Within r2SCAN meta-GGA, RaGaReN4 (I-4) is found to have a calculated electronic band gap of 2.63 eV.

MgZn5O6 (Cm) was studied in DD-r2SCANH with spin-orbit coupling, where its calculated electronic band gap equals 3.79 eV.

Measurements on KTaO3 (Pm-3m) find a band gap of 3.6 eV (perovskite). Within HSE06 hybrid DFT, potassium metatantalate (KTaO3) (Pm-3m) is found to have a calculated electronic band gap of 3.60 eV.

Within HSE06 hybrid DFT, BaHf(BO3)2 (R-3) is found to have a calculated electronic band gap of 6.61 eV.

RbNbO2 (P6_3/mmc) was studied in r2SCAN+rVV10, where its calculated electronic band gap equals 1.02 eV.

AlSnTe (R-3m) was studied in HSE06 hybrid DFT, where its calculated electronic band gap equals 0.39 eV.

Within HSE06 hybrid DFT, nevskite (bismuth monoselenide) (P-3m1) is found to have a calculated electronic band gap of 0.00 eV.

Na3AuO (Pm-3m) was studied in HSE06 hybrid DFT, where its calculated electronic band gap equals 1.80 eV.

NbS2ICl (C2/m) was studied in HSE06 hybrid DFT, where its calculated electronic band gap equals 2.07 eV.

NiGeSe (P2_1/c) was studied in r2SCAN meta-GGA, where its calculated electronic band gap equals 0.00 eV.

Ag2HgGeSe4 (Pmn2_1) was studied in HSE06 hybrid DFT, where its calculated electronic band gap equals 0.58 eV.

MgIn2F4 (I4/mmm) was studied in DD-r2SCANH with spin-orbit coupling, where its calculated electronic band gap equals 4.24 eV.

Within r2SCAN+rVV10, Na2CuSbCl6 (R3) is found to have a calculated electronic band gap of 2.43 eV.

NaHg2O2I (P6222) was studied in HSE06 hybrid DFT, where its calculated electronic band gap equals 2.55 eV.

BaCu2Si (R-3m) was studied in DFT (PBEsol), where its calculated electronic band gap equals 0.00 eV.

CsSiCl3 (R3m) was studied in r2SCAN+rVV10, where its calculated electronic band gap equals 2.68 eV.

Within HSE06+D3, Cd3IBr5 (Pmn2_1) is found to have a calculated electronic band gap of 2.75 eV.

Within HSE06 hybrid DFT, KNaTa2O6 (R3) is found to have a calculated electronic band gap of 3.76 eV.

Experiment gives GeSe (Pnma) a band gap of 1.2 eV (optical). α-germanium(II) selenide (Pnma) was studied in r2SCAN+D4, where its calculated electronic band gap equals 1.08 eV.

phosphoryl nitride (PON) (P3_2) was studied in r2SCAN meta-GGA, where its calculated electronic band gap equals 6.19 eV.

Within GW (G0W0 from r2SCAN), CsScO2 (Pna2_1) is found to have a calculated electronic band gap of 5.88 eV.

Na4BaAs2 (R-3m) was studied in DD-RSH-CAM with spin-orbit coupling, where its calculated electronic band gap equals 1.44 eV.

Measurements on CuTeSe (phase not stated) find a band gap of 0 eV (a metal, no gap). CuTeSe (P3m1) was studied in r2SCAN meta-GGA, where its calculated electronic band gap equals 0.00 eV.

Within r2SCAN+rVV10, CsLaS2 (R-3m) is found to have a calculated electronic band gap of 2.76 eV.

Within HSE06 hybrid DFT, CaCd2As2 (P-3m1) is found to have a calculated electronic band gap of 1.02 eV.

Within r2SCAN+rVV10, PtSbTe (P3m1) is found to have a calculated electronic band gap of 0.00 eV.

Within DFT (PBEsol), YPd2Be3 (R-3m) is found to have a calculated electronic band gap of 0.00 eV.

Within DD-r2SCANH with spin-orbit coupling, SrAc2O4 (I-42d) is found to have a calculated electronic band gap of 6.24 eV.

Within G0W0 with spin-orbit coupling, lead(II) pyrovanadate (Pb2V2O7) (P-1) is found to have a calculated electronic band gap of 3.33 eV.

Within HSE06 hybrid DFT, Rb3AuSn4 (Imm2) is found to have a calculated electronic band gap of 0.70 eV.

Ba2PbThO6 (R-3) was studied in DD-r2SCANH with spin-orbit coupling, where its calculated electronic band gap equals 4.19 eV.

Within HSE06 hybrid DFT, SrCd2Br3Cl3 (P31m) is found to have a calculated electronic band gap of 4.42 eV.